cubic titanium disulfide (Fd-3m, no. 227), (001) in-plane biaxial strain of +0.75%
functional: PBE
remark: without LO-TO splitting
highest-frequency Γ mode without LO–TO splitting: 365 cm⁻¹

infinite-layer CaCuO2
functional: PBE
density of states N(E) averaged over approximately EF ± 0.2 eV: 0.184 states/eV per atom
⟨vF⟩: 6.495 10⁵ m/s
arithmetic mean of the Voigt and Reuss shear moduli: 62.13 GPa
isotropic Young's modulus in the Voigt–Reuss–Hill (VRH) scheme: 159.0 GPa
elastic stiffness coefficient c11: 287.4 GPa
elastic stiffness coefficient c12: 146.7 GPa

fct iron platinum
functional: r2SCAN
magnetic moment: 1.7 μB/atom
measured: net moment 1.7 μB/atom

Ga5AlP6 (Pm, no. 6), (001) in-plane biaxial strain of -3%
functional: GFN1-xTB (tight binding)
energy relative to the unstrained structure: 20.38 meV/atom
avg. in-plane stress (+ = tension): -5.140 GPa

W2MoReS8 (Pmm2, no. 25), (010) in-plane biaxial strain of +0.75%
functional: GFN1-xTB (tight binding)
remark: doubtful: it relaxed to a cell whose proportions differ from the given one's by over 8%
density of states N(E) averaged over approximately EF ± 0.4 eV: 0.215 states/eV per atom
energy relative to the unstrained structure: 1.069 meV/atom
avg. in-plane stress (+ = tension): 1.410 GPa

RuPdGe (P4/nmm, no. 129)
functional: AM05
density of states N(E) averaged over approximately EF ± 0.2 eV: 1.280 states/eV per atom
spin polarisation near the Fermi level: -1.26 %
maximum local spin moment: 0.286 μ_B

Pt3S2Se4 (C2/m, no. 12), C2/m site ordering, fraction of unlike pairs = 44%
functional: optB88-vdW
remark: doubtful: it includes the strain energy of another functional's geometry
formation energy from the elements: -0.4 eV atom⁻¹

LaScBr4Cl2 (Pm, no. 6), under uniaxial strain of -0.75% in the [001] direction
functional: PBEsol
remark: doubtful
electron band mass: 1.97 mₑ

sodium bifluoride (NaHF2) (R-3m, no. 166)
functional: PBEsol+D3(BJ)
formation energy from the elements: -2.3 eV atom⁻¹
measured: formation enthalpy -920.27 kJ/mol, or -2.3845 eV/atom (298 K)

rutile magnesium fluoride
functional: PBE
lattice constant a: 4.684 Å
c-axis lattice parameter: 3.084 Å
mass density: 3.057 g/cm³
mean distance to the closest neighbouring atom: 2.010 Å
min. Mg–1NN distance: 2.010 Å
longest Mg–neighbour distance in the first coordination sphere: 2.019 Å
measured: a = 4.621, c = 3.05 Å (sellaite, rutile type, 291 K, X-ray diffraction), density 3.18 g/cm³ (sellaite)

NbTa2O6 (P-3m1, no. 164), (0001) in-plane biaxial strain of +2.4%
functional: r2SCAN
lowest zone-center optical phonon frequency (negative if imaginary): -177.0 cm⁻¹

Sc5Ga2N7 (C2/m, no. 12)
functional: SevenNet-l3i5 (machine-learned potential)
B0: 192 GPa

PbFe2SnO6 (R3, no. 146)
functional: WC
magnetic moment: 0.0 μB/atom

vanadium disulfide (VS2), atomically thin sheet
functional: LDA
density of states N(E) averaged over approximately EF ± 0.2 eV: 0.768 states/eV per atom
maximum local spin moment: 0.000 μ_B

RuAl2 (I4/mmm, no. 139)
functional: SevenNet-0 (machine-learned potential)
lowest zone-center optical phonon frequency (negative if imaginary): 152.9 cm⁻¹

MgZnO2 (Cm)
functional: SevenNet-0 (machine-learned potential)
V/N: 12 Å³/atom